Simulation summary

orthorhombic CrFeO5P in Pnnm / r2SCAN+U / average volume per atom 12.2 Å³ per atom
Sr2CaSn2O7 in Cmc21 / G₀W₀@r2SCAN (with r2SCAN's spin-orbit coupling added) / calculated min. direct gap (G0W0, incl. SOC) 5.25 eV / calculated difference between the direct and fundamental band gaps (G0W0+SOC) 0.25 eV
monoclinic Cl39Hf32Rb7 in C2/m / r2SCAN+rVV10 / net magnetic moment μ 0.00 μ_B/atom
SrPdO3 in Pnma / r2SCAN+rVV10 / bulk modulus K 91 GPa
tetragonal KO3V (101) in P4mm / r2SCAN+rVV10 / surface energy σ 0.57 J m-2
Pt4AgAu in P3m1 / DFT (r2SCAN) / average volume per atom 15.9 Å³ per atom
trigonal Al4Cd2Cr6Te15 in P31m / r2SCAN+rVV10 / ΔE_f -0.47 eV/atom
rhombohedral Ag4Al3Cd2 in R-3m / DFT (PBEsol) / rigidity modulus 21 GPa / E-modulus 58 GPa
monoclinic Al2BO6Y in P2_1/c / hybrid DFT (HSE06) / calculated direct gap E_g^dir 7.18 eV
Cd2NF in I-42d / HSE06+D3 / calculated direct gap E_g^dir 0.93 eV / density ρ 6.14 g/cm³ [expt.: Cd2NF (alloy, Fm-3m): optical gap = 2.48 eV (298 K, UV-vis diffuse reflectance)]
cubic FNa3Se in Pm-3m / DFT (r2SCAN) / hydrogenic donor binding energy 50.82 meV / effective Bohr radius of a hydrogenic donor 13.6 Å / effective static dielectric constant seen by a point charge 10.8
Ga7RhTi8O28 in P1 / DFT (r2SCAN) / density ρ 4.36 g/cm³ / decomposition energy ΔE_d (compound minus competing phases) 116 meV atom⁻¹ / cohesive energy per atom 5.81 eV/atom
Li2Al2TiSi3O12 in P1 / DFT (r2SCAN) / average volume per atom 10.3 Å³ per atom
orthorhombic AlB24Co35Y12 in Cmmm / DFT (r2SCAN) / rigidity modulus 137 GPa / E-modulus 335 GPa
tetragonal Ga2Pt5Sc in P4/mmm / DFT (r2SCAN) / density ρ 15.79 g/cm³ / decomposition energy ΔE_d (compound minus competing phases) 55 meV atom⁻¹ / cohesive energy per atom 5.62 eV/atom / density of states at the Fermi level 0.48 per eV per atom
orthorhombic BeNiW in Ama2 / DFT (r2SCAN) / ΔE_f -0.21 eV/atom
As3Ba5FO12 apatite, carriers: electrons / hybrid DFT (HSE06) / m_e* (HSE06, lightest direction) 0.45 mₑ / maximum eigenvalue of the electron effective mass tensor at the HSE06 level 0.45 mₑ / assured DOS mass m_d* for electrons from HSE06 0.44 mₑ / HSE06 conduction-band complexity factor 1 / assured n-type complexity factor calculated with the HSE06 hybrid functional 1 / minimum same-k energy spacing from the lowest conduction band to the next near the conduction band minimum in HSE06 1.31 eV
rhombohedral B2NiO6Sn in R-3 / hybrid DFT (HSE06) / calculated direct gap E_g^dir 5.48 eV / calculated E_gap with SO coupling 5.18 eV
monoclinic Be4PoSe3 in Pm / r2SCAN+rVV10 / bulk modulus K 72 GPa
orthorhombic O3W (10-1) in Pbcm / DFT (r2SCAN) / valence band maximum below the vacuum level 8.15 eV
monoclinic Cs2GaS2Se3Ta in C2 / r2SCAN+rVV10 / net magnetic moment μ 0.00 μ_B/atom
orthorhombic GaO3Pr / hybrid DFT (HSE06) (remark: 4f levels left out) / calculated direct gap E_g^dir 5.56 eV
PrRh4B4 in P42/nmc / DFT (r2SCAN) / bulk modulus K 235 GPa
monoclinic B3Fe in P2_1/m / DFT (r2SCAN) / rigidity modulus 230 GPa / E-modulus 543 GPa
rhombohedral BiGe3Th4 (01-18) in R-3m / DFT (r2SCAN) (remark: on (01−18), N next to Th, H to Ge and Th) / dissociation barrier of adsorbed NH3 (r2SCAN) 1.21 eV / E_a(NH3(g) dissociative adsorption, r2SCAN) 0.10 eV / energy of dissociatively adsorbed NH3 with adjacent fragments, using the r²SCAN functional -0.61 eV / DFT-r2SCAN transition-state energy for bond cleavage in NH3 0.1 eV
rhombohedral Bi6O12W in R-3 / r2SCAN+rVV10 / bulk modulus K 82 GPa
rhombohedral GeHf2Te2 in R-3m / hybrid DFT (HSE06) / calculated electronic band gap 0.00 eV
CaMnC in P4/mmm / DFT (r2SCAN) / rigidity modulus 56 GPa / E-modulus 133 GPa
monoclinic N2O3Zr8 in C2/m / DFT (r2SCAN) / rigidity modulus 103 GPa / E-modulus 260 GPa
tetragonal HfNi14Si in P4/mmm / DFT (r2SCAN) (remark: the magnetic order is undecided) / net magnetic moment μ 0.43 μ_B/atom
rhombohedral RbSSeY (0001) in R3m / r2SCAN+rVV10 / surface energy σ 0.62 J m-2
Cu2B2SeS3 in C2 / r2SCAN+rVV10 / density ρ 4.61 g/cm³ / decomposition energy ΔE_d (compound minus competing phases) 17 meV atom⁻¹ / cohesive energy per atom 4.47 eV/atom